Calculated properties

Rh2CoSb in I4/mmm by r²SCAN => volume 14.6 Å³ per atom
C10H4Cl5NO2S in P-1, -1% uniaxial strain along [001] by HSE06+D3(BJ) => volume 15.3 Å³ per atom; vs measured: unstrained C10H4Cl5NO2S (P-1): volume 15.86 Å³/atom (294 K, diffraction)